DFT results

## HfVCo4 (F-43m), Zr substituting for Hf, 1 in 4
MACE-MPA-0 (machine-learned potential) results
energy of substitution: 0.23 eV

## Au5Cu4Ge (P4/mmm), (101) face, d_slab = 6.1 Å
GGA-PBEsol results
density of states N(E) averaged over approximately E_F ± 0.2 eV: 0.383 states/eV per atom

## HfScAl3 (C2)
vdW-DF3-opt2 results
density of states N(E) averaged over approximately E_F ± 0.4 eV: 0.670 states/eV per atom

## chalcopyrite zinc tin arsenide (I-42d), Mo on the Zn site (MoZn), 1/8 substitution
SevenNet-l3i5 (machine-learned potential) results
energy of substitution: 1.61 eV

## SnGeIn4Se8 (R3m), neutral Se vacancy (next to 4 In), 28-atom cell, from the pure elements
r2SCAN meta-GGA results
formation energy: 1.64 eV

## RaMg2S3 (Immm)
HLE16 results
harmonic mean of the directional hole effective masses: 0.681 m_e

## SrPtAgGa2 (P4/nmm), (100) face, d_slab = 8.8 Å
HSE12s results
theoretical bandgap: 0.00 eV

## YScCu2Ga2 (P-3m1), (11-20) surface, 4.2 Å film
GGA-PBEsol results
γ_surf: 1.63 J m-2

## ordered Na0.5Li0.5TaS2 (P-3m1)
SevenNet-0 (machine-learned potential) results
single-crystal elastic constant C44: 30.67 GPa
ν_H: 0.298
longitudinal wave velocity of the polycrystalline aggregate: 4.483 km s⁻¹
transverse sound velocity v_t of the polycrystalline aggregate: 2.404 km s⁻¹
Debye temperature from elastic constants: 310.7 K

## InSbS (C2/m)
HSE06+D3 results
theoretical direct band gap: 2.135 eV
harmonic mean of the directional hole effective masses: 0.673 m_e

## Co13Ni3 (Amm2)
r2SCAN+rVV10 results
density of states N(E) averaged over approximately E_F ± 0.4 eV: 0.785 states/eV per atom
spin polarization around the Fermi energy: -66.78 %
largest local magnetic moment (spin contribution): 1.906 Bohr magnetons

## NiPtO3 (R-3), F on the O site (FO), 1/24 substitution
HSE06 hybrid DFT results
remark: not the ground state; doubtful
theoretical largest E_g near the Fermi energy: 2.543 eV
theoretical occupied-unoccupied gap: 2.543 eV
total spin moment m_s of the cell: 15 Bohr magnetons

## WRuNi2 (I-4m2), (100) face, d_slab = 7.4 Å
GAM results
density of states N(E) averaged over approximately E_F ± 0.2 eV: 1.141 states/eV per atom

## ZrTaRu, thin film exposing the (110) face, thickness ≈ 11 Å
r2SCAN meta-GGA results
theoretical bandgap: 0.00 eV

## Na4MgSiGeSe6 (P1)
HSE06 hybrid DFT results
mean separation ⟨d⟩ between germanium and its 4 closest neighbors: 2.366 angstrom

## antiperovskite La3InN (Pm-3m)
LAK results
volume per atom: 28.5 Å^3/atom
measured: volume 26.96 Å³/atom (diffraction)

## scheelite calcium tungstate
HSE06 hybrid DFT results
volume per atom: 13.2 Å^3/atom
measured: volume 13.03 Å³/atom (diffraction)

## palladium selenite (PdSeO3), P on the O site (PO) (3-fold site) in a sheet, 1/18 substitution
HSE06 hybrid DFT results
remark: doubtful: it relaxed to a cell whose proportions differ from the given one's by over 8%
VBM depth below vacuum: 5.92 eV

## Ta4W3Ir (Pmmm), Ti on the Ta site (TiTa) (next to 2 Ir and 6 W), 1/16 substitution
GGA-PBEsol results
density of states N(E) averaged over approximately E_F ± 0.4 eV: 0.533 states/eV per atom

## indium(I) selenide (In2Se) (P-3m1), (11-20) face, d_slab = 8.1 Å
r2SCAN meta-GGA results
mean NN distance: 2.828 angstrom
film thickness t from the outermost nuclear positions: 6.286 angstrom
shortest interatomic distance d_min: 2.793 angstrom

## Mg3Y3AuCu2 (P-62m), (10-10) face, d_slab = 19.2 Å
r2SCAN meta-GGA results
γ_surf: 1.27 J m-2

## CaMg2Al2N4 (Cm), neutral Mg vacancy (3-fold site), 27-atom cell
mTASK results
total spin moment m_s of the cell: 2 Bohr magnetons
largest local magnetic moment (spin contribution): 0.489 Bohr magnetons

## CdPbAsP (Cc), (010) face, d_slab = 4.3 Å
GGA-PBEsol results
γ_surf: 0.45 J m-2

## ReOF2 (C2/m)
HISS results
theoretical bandgap: 0.00 eV

## Ca2Pd2Ga (C2/c)
rev-vdW-DF2 results
density of states N(E) averaged over approximately E_F ± 0.2 eV: 0.359 states/eV per atom

## AgTeF6 (Fm-3m), neutral F vacancy, 32-atom cell, from the pure elements
PET-MAD-S 1.6 (machine-learned potential) results
formation energy: 1.61 eV

## thallium hexafluorogermanate (Tl2GeF6) (Fm-3m), Cl on the F site (ClF), 1/24 substitution
HSE06 hybrid DFT results
theoretical largest E_g near the Fermi energy: 5.573 eV
theoretical occupied-unoccupied gap: 5.573 eV

## WCoNi2Si5 (P3m1), (11-20) face, d_slab = 5.6 Å
GGA-PBEsol results
WF: 4.78 eV

## La2GdAl3F18 (Immm)
r2SCAN meta-GGA results
volume per atom: 17.2 Å^3/atom

## Hf6MnAs2 (P-62m)
r2SCAN meta-GGA results
density of states N(E) averaged over approximately E_F ± 0.4 eV: 0.618 states/eV per atom
spin polarization around the Fermi energy: -0.39 %
largest local magnetic moment (spin contribution): 2.548 Bohr magnetons

## Ca5PdAu4, (110) film, about 8 Å thick, with Li for the outermost Au
optPBE-vdW results
density of states N(E) averaged over approximately E_F ± 0.2 eV: 0.821 states/eV per atom

## YScSb2 (Pmmn), (001) face, d_slab = 8.4 Å
r2SCAN meta-GGA results
mean NN distance: 2.944 angstrom
film thickness t from the outermost nuclear positions: 6.615 angstrom
shortest interatomic distance d_min: 2.942 angstrom